At the PET-MAD-S 1.6 (machine-learned potential) level, monoclinic Zn4SSe2Te (space group Pm) shows a cell volume per atom of 23.3 A^3/atom.
At the PBE+U level, rhombohedral Rb2Ni3GeF12 (space group R-3m) shows a net spin moment of 0.11 μB per atom.
According to r2SCAN+rVV10, rhombohedral YbMnO2 (space group R-3m) (remark: not the ground state; 4f moments left out) has a net spin moment of 1.25 μB per atom.
According to PBEsol, rhombohedral Pb2ZrTiO6 (space group R3m) has a cell volume per atom of 13.3 A^3/atom.
At the PW91 level, Sn2CSi2 (space group R3m) shows an electronic density of states near the Fermi level (within about 0.2 eV) of 0.193 states/eV per atom.
At the LDA level, rock salt CsCl (space group Fm-3m) (at 4 GPa) shows a calculated electronic band gap of 4.79 eV. Measurements on CsCl (Pm-3m) at ambient pressure find a band gap of 8.3 eV.
At the MACE-MPA-0 (machine-learned potential) level, In2AlP2As (space group P3m1) shows a cell volume per atom of 25.5 A^3/atom.
At the PBE+D3(BJ) level, trigonal Ga2NP (space group P3m1) shows an electronic density of states near the Fermi level (within about 0.2 eV) of 0.081 states/eV per atom.
According to PBEsol, hexagonal SrIn2P2 (space group P6_3/mmc) (-1.5% uniaxial strain along [0001]) has a cell volume per atom of 25.5 A^3/atom. As measured, unstrained SrIn2P2 (P63/mmc) has a volume of 25.86 Å³/atom (90 K, diffraction).
At the B3LYP level, tetragonal CdHgSe2 (space group P-4m2) shows a calculated electronic band gap of 1.02 eV.
According to PBE, double perovskite Ba2NaOsO6 has a ΔHf of -2.00 eV/atom.
At the PBE level, cubic AuAgZn2 (space group Fm-3m) shows an electronic density of states near the Fermi level (within about 0.2 eV) of 0.245 states/eV per atom and a mean carrier speed at the Fermi energy of 14.12 10⁵ m/s.
At the r2SCAN level, Nb2CAl MAX phase (space group P6_3/mmc) shows an electronic density of states near the Fermi level (within about 0.2 eV) of 0.368 states/eV per atom.
At the PBEsol level, β-Cu2P2O7 (space group C2/m) shows a net spin moment of 0.17 μB per atom.
At the r2SCAN level, cubic AuSiAs (space group F-43m) shows a calculated electronic band gap of 0.00 eV.
According to PBEsol, theta-Al2O3 (+2% uniaxial strain along [001]) has a minimum optical phonon frequency ω_min at the Γ point (imaginary modes negative) of 189.3 cm-1, a mean high-frequency relative permittivity of 3.210 and a static refractive index n(0) averaged over directions of 1.792. When unstrained Al2O3 (R-3c) is measured, the electronic permittivity is 3.1 (single crystal, 300 K). When unstrained Al2O3 (phase not stated) is measured, the refractive index is 1.76 (at 760 nm).
According to r2SCAN, rhombohedral MgCdZn3Se5 (space group R3m) has a calculated Eg (direct) of 1.546 eV.
According to r2SCAN, monoclinic Ag3In3Bi2 (space group Pm) (-1% biaxial strain in the (001) plane) has a maximum first-shell bond length around silver of 3.536 Å and a strain perpendicular to the (001) plane of 1.734 %.
According to MACE-MPA-0+D3(BJ) (machine-learned potential), rhombohedral Be3Cd2Zn2Te7 (space group R3m) has a cell volume per atom of 27.3 A^3/atom.
According to LDA, hexagonal HfZrN2 (space group P-6m2) (+2.25% biaxial strain in the (10-10) plane, other dimensions held) has a calculated electronic band gap of 0.00 eV.
According to PBE, α-GaPO4 (+1.5% biaxial strain in the (0001) plane) has a strain perpendicular to the (0001) plane of -0.763 %.
At the PBEsol level, rhombohedral Mn2NiCuSb2 (space group R3m) (+1.6% uniaxial strain along [0001]) shows an electronic density of states near the Fermi level (within about 0.2 eV) of 0.389 states/eV per atom, a spin polarization ratio near the Fermi energy of -3.42 %, a max. atomic spin moment ms of 3.865 Bohr magnetons, an E(ε) − E(0) of 1.637 meV atom⁻¹ and a uniaxial stress (tension positive) of 2.053 GPa.
According to PBE+U, EuAl2Ge2O8 (space group P-3) has a cell volume per atom of 15.1 A^3/atom.
According to HSE06, tetragonal BaTiO3 (space group P4mm) (at 8 GPa) has a calculated electronic band gap of 3.26 eV. In experiments on BaTiO3 (tetragonal, P4mm) at ambient pressure, the band gap is 3.2 eV.